DFT results

RbMnCl3 [Pm-3m], neutral Cl vacancy, 40-atom cell by hybrid DFT (HSE06) -> theoretical widest gap near the Fermi level 3.705 eV, theoretical gap between filled and empty levels 0.430 eV, net spin moment of the cell 1 μB, largest spin moment on one atom 4.533 μB
LaSAt [No. 166] by r2SCAN+D3(BJ) -> theoretical widest gap near the Fermi level 2.572 eV, theoretical gap between filled and empty levels 2.572 eV
zinc-blende aluminium nitride, Co_Al, 3.7% Co by DFT (PBEsol) (remark: doubtful) -> theoretical widest gap near the Fermi level 0.885 eV [observed: undoped AlN (zinc blende, F-43m): band gap 5.34 eV (indirect)]
LiGeBiTe3 [No. 156], neutral Te_Bi, 24-atom cell by hybrid DFT (HSE06) -> theoretical widest gap near the Fermi level 0.510 eV, theoretical gap between filled and empty levels 0.000 eV
distrontium stannate [No. 138], H_O (site 3 of 3), 1 in 16 by hybrid DFT (HSE06) -> theoretical widest gap near the Fermi level 3.388 eV, theoretical gap between filled and empty levels 0.000 eV [observed: undoped Sr2SnO4 (Cmce): optical gap 4.6 eV (roughly, at an unstated temperature, by optical absorption)]
CsPbBiCl6 [P312] by DFT (LDA) -> theoretical widest gap near the Fermi level 3.299 eV, theoretical gap between filled and empty levels 3.299 eV
Cd4AsSe2I [No. 121] by hybrid DFT (HSE06) -> theoretical widest gap near the Fermi level 1.253 eV, theoretical gap between filled and empty levels 1.253 eV
C3Se2Cl4 [No. 11], neutral V_Cl (site 3 of 3), 36-atom cell by DD-RSH-CAM -> theoretical widest gap near the Fermi level 3.162 eV, theoretical gap between filled and empty levels 3.162 eV, net spin moment of the cell 1 μB, largest spin moment on one atom 0.393 μB
Ga8Te4SeS3 [No. 6], P_Te (site 4 of 4), 1 in 8 by EV93 -> theoretical widest gap near the Fermi level 0.899 eV, theoretical gap between filled and empty levels 0.000 eV
CdI2-type silicon(IV) sulfide, Mn_Si, 1 in 9 by SCAN -> theoretical widest gap near the Fermi level 1.263 eV, theoretical gap between filled and empty levels 1.263 eV
α-gallium sesquioxide, Cr_Ga, 1 in 16 by GW (G0W0 from HSE06) -> theoretical widest gap near the Fermi level 4.677 eV, theoretical gap between filled and empty levels 4.677 eV [observed: undoped Ga2O3 (α, corundum, R-3c): band gap 5.1 eV]
Na5CuO2Te [No. 123], As_Te, 1 in 4 by DFT (r2SCAN) (remark: doubtful: two programs disagree under PBEsol) -> theoretical widest gap near the Fermi level 1.431 eV
silver aluminium diselenide [No. 115], neutral Ag_Se, 32-atom cell by hybrid DFT (HSE06) -> theoretical widest gap near the Fermi level 0.889 eV, theoretical gap between filled and empty levels 0.604 eV, net spin moment of the cell 1 μB, largest spin moment on one atom 0.118 μB [observed: undoped AgAlSe2 (I-42d): band gap 2.55 eV]
Na2In2SiS6 [No. 9], I_S (site 1 of 6), 1 in 24 by DFT (r2SCAN) -> theoretical widest gap near the Fermi level 1.914 eV, theoretical gap between filled and empty levels 0.412 eV [observed: undoped Na2In2SiS6 (monoclinic, Cc): band gap 3.27 eV]
SrZrO3 [C2/m] by hybrid DFT (HSE06) -> theoretical widest gap near the Fermi level 5.393 eV, theoretical gap between filled and empty levels 5.393 eV
LiBaSb [No. 194], neutral V_Ba, 24-atom cell by HISS (remark: doubtful: the cells may be in different spin or electronic states, so their differences needn't come from the stated change) -> theoretical widest gap near the Fermi level 1.258 eV
Mg2CdZn5O8 [R3m], neutral Mg-on-Zn antisite (site 2 of 5), 48-atom cell by DFT (r2SCAN) -> theoretical widest gap near the Fermi level 0.741 eV, theoretical gap between filled and empty levels 0.741 eV
InGa4Te7 [Pmn21] by MS1 -> theoretical widest gap near the Fermi level 1.093 eV
Sc2In2GaN5 [No. 166], neutral In_Sc, 30-atom cell by MN12-SX -> theoretical widest gap near the Fermi level 2.280 eV, theoretical gap between filled and empty levels 2.280 eV
elemental iodine [No. 5], neutral V_I (site 1 of 4), 24-atom cell by HSE06+D3(BJ) -> theoretical widest gap near the Fermi level 0.713 eV, theoretical gap between filled and empty levels 0.247 eV, net spin moment of the cell 1 μB, largest spin moment on one atom 0.150 μB [observed: undoped I2 (orthorhombic): band gap 1.3 eV (approximate value)]
SrHgO2 [No. 166], Bi_Hg, 1 in 7 by MS1 -> theoretical widest gap near the Fermi level 1.411 eV, theoretical gap between filled and empty levels 0.526 eV
ordered HfS0.75Se1.25 [No. 156], Sb_Se (site 4 of 5), 1 in 20 by M05-2X (remark: doubtful: a missing or small moment may come from starting with too little spin, or none) -> theoretical widest gap near the Fermi level 0.273 eV, theoretical gap between filled and empty levels 0.000 eV, net spin moment of the cell 0.000 μB, largest spin moment on one atom 0.000 μB
Mg2Cd2Se3Te [No. 5], Cu_Cd, 12.5% Cu by DFT (PBEsol) (remark: doubtful: the moment doesn't fit the electron count, so bands are partly filled on this k-mesh) -> theoretical widest gap near the Fermi level 1.148 eV, theoretical gap between filled and empty levels 0.000 eV
Mg3Zn5Se4Te4 [Pm] by GW (G0W0 from PBEsol) -> theoretical widest gap near the Fermi level 2.026 eV, theoretical gap between filled and empty levels 2.026 eV
Al3P2Sb [No. 115] by SCAN+rVV10 -> theoretical widest gap near the Fermi level 0.861 eV, theoretical gap between filled and empty levels 0.861 eV
Y2CS [No. 166] by hybrid DFT (HSE06) -> theoretical widest gap near the Fermi level 0.442 eV, theoretical gap between filled and empty levels 0.442 eV
Ga2Al6As5Sb3 [No. 8], neutral V_Ga (next to 2 As and 2 Sb), 32-atom cell by hybrid DFT (HSE06) (remark: doubtful) -> theoretical widest gap near the Fermi level 0.522 eV
MgZrRhIn [F-43m], neutral Zr vacancy, 32-atom cell by DFT (r2SCAN) -> theoretical widest gap near the Fermi level 0.351 eV, theoretical gap between filled and empty levels 0.000 eV
Rb2MgCdF6 [No. 123] by hybrid DFT (HSE06) -> theoretical widest gap near the Fermi level 6.632 eV, theoretical gap between filled and empty levels 6.632 eV
Zn3S2Te [P3m1], I substituting for S (site 1 of 2), 5.56% I by DFT (LDA) -> theoretical widest gap near the Fermi level 0.234 eV, theoretical gap between filled and empty levels 0.000 eV
ordered ZnS0.25Se0.75 [No. 215], neutral V_S, 32-atom cell by hybrid DFT (HSE06) -> theoretical widest gap near the Fermi level 2.671 eV, theoretical gap between filled and empty levels 2.671 eV
vacancy-ordered double perovskite rubidium hexabromotitanate(IV) by DFT (r2SCAN) -> theoretical widest gap near the Fermi level 1.751 eV, theoretical gap between filled and empty levels 1.751 eV